DFT results

Calculations on ordered Sr₀.₇₅Ca₀.₂₅O [#65] with rigid-ion Morse (force field) yield a B0 of 84 GPa.

With PET-OMAD-S (machine-learned potential), we obtain for clinosafflorite (cobalt diarsenide) a B0 of 135 GPa.

With DD-r²SCANH, we obtain for ZnV2O6 [Amm2] (+2% biaxial strain in the (001) plane) a computed smallest direct gap of 4.667 eV. When unstrained ZnV2O6 (C2/m) is measured, the smallest direct gap is 2.6 eV (powder, diffuse reflectance).

With r²SCAN+D3(BJ)-ATM, we obtain for ordered In₀.₇₅Ga₀.₂₅As [#25] a computed energy gap of 0.24 eV. In the lab, In0.75Ga0.25As (alloy, F-43m) shows a band gap of 0.57 eV (12 K, band-to-band photoluminescence peak).